When YFeScCrN4 (P21212, No. 18) is calculated with r²SCAN, the mean atomic volume is 11 Å3/atom.
We ran r2SCAN+rVV10 on Bi2FeTe5 (C2/m, No. 12) and found that its mean atomic volume is 33 Å3/atom.
We ran r2SCAN+rVV10 on strontium carbide (SrC2) (C2/m, No. 12) and found that its mean atomic volume is 19 Å3/atom. Experimentally, SrC2 (I4/mmm) has a volume of 19.09 Å³/atom (diffraction).
We ran r2SCAN+rVV10 on ZrWO5 (Pnma) and found that its mean atomic volume is 19 Å3/atom.
When ZrRuP2 (C2/m, No. 12) is calculated with r2SCAN+rVV10, the mean atomic volume is 16 Å3/atom.
We ran r2SCAN+rVV10 on HfTeSe4 (Cmc21) and found that its mean atomic volume is 28 Å3/atom.
We ran r2SCAN+rVV10 on Y3O4 (P21/c) and found that its mean atomic volume is 16 Å3/atom.
We ran r2SCAN+U on CsMnO2 (I41/amd, No. 141) and found that its mean atomic volume is 20 Å3/atom.
When CuRh2O4 (Pnma, No. 62) is calculated with r2SCAN+U, the mean atomic volume is 11 Å3/atom. Measurements on CuRh2O4 (I41/amd) find a volume of 10.76 Å³/atom (295 K, diffraction).
When KTiO2 (P41212, No. 92) is calculated with r2SCAN+rVV10, the mean atomic volume is 16 Å3/atom.
When CaZn3S4 (Pmn21, No. 31) is calculated with r²SCAN, the mean atomic volume is 21 Å3/atom.
When Ta3Re2C3 (I4/mmm, No. 139) is calculated with r²SCAN, the mean atomic volume is 12 Å3/atom.
When beryllium fluoride (BeF2) (I41/a, No. 88) is calculated with r2SCAN0, the mean atomic volume is 17 Å3/atom. In the lab, BeF2 (P6222) shows a volume of 12.43 Å³/atom (diffraction).
We ran r²SCAN on Ba4Lu2O4(O2)3 (C2/m, No. 12) and found that its mean atomic volume is 16 Å3/atom.
We ran r2SCAN+rVV10 on rock-salt LaAs (Fm-3m) and found that its mean atomic volume is 29 Å3/atom. As measured, LaAs (Fm-3m) has a volume of 29.09 Å³/atom (diffraction).
We ran r²SCAN on Ti2Si5 (Pmmn, No. 59) and found that its mean atomic volume is 14 Å3/atom.
When CuGaSi2 (C2/m, No. 12) is calculated with r²SCAN, the mean atomic volume is 17 Å3/atom.
When Sr2WO4S (P-1) is calculated with r²SCAN, the mean atomic volume is 18 Å3/atom.
We ran r2SCAN+rVV10 on TiRu2P3 (Pnma) (no spin) and found that its mean atomic volume is 14 Å3/atom.
When 4H-AlN (P63mc) is calculated with r²SCAN, the mean atomic volume is 10 Å3/atom.
We ran r2SCAN+rVV10 on FeTe4 (P21/c, No. 14) (ISPIN = 1) and found that its mean atomic volume is 26 Å3/atom.
We ran r²SCAN on Y3ScP4 (Pm-3m, No. 221) and found that its mean atomic volume is 22 Å3/atom.
We ran r²SCAN on Mn2Ru2Al (I4/mmm, No. 139) and found that its mean atomic volume is 13 Å3/atom.
We ran r2SCAN+U+rVV10 on cobalt chloride (CoCl2) (I-42d, No. 122) and found that its mean atomic volume is 24 Å3/atom. Experimentally, CoCl2 (R-3m) has a volume of 21.09 Å³/atom (diffraction).